NaV₂F₆ (P312, No. 149) by r²SCAN+U => average volume per atom 12.9 A^3/atom
Pa₂CdAs₄ (I4̄2d, No. 122) by r²SCAN+rVV10 => average volume per atom 22.5 A^3/atom
BaGaSnH (P3m1, No. 156) by DFT-r2SCAN => average volume per atom 24.2 A^3/atom
Fe3Zn (P4/mmm) by DFT-r2SCAN => average volume per atom 12.1 A^3/atom
PbReO₄Cl (Pmn2₁, No. 31) by DFT-r2SCAN => average volume per atom 17.4 A^3/atom [measured: volume = 17.10 Å³/atom (173 K, diffraction)]
CaLaCuSe₂S (Cmcm, No. 63) by r²SCAN+rVV10 => average volume per atom 22.4 A^3/atom
LiAgO₂ (P4₂/mmc, No. 131) by DFT-r2SCAN => average volume per atom 11.6 A^3/atom
ScAu₂In (Fm3̄m, No. 225) by DFT-r2SCAN => average volume per atom 19.1 A^3/atom [measured: volume = 18.73 Å³/atom (diffraction)]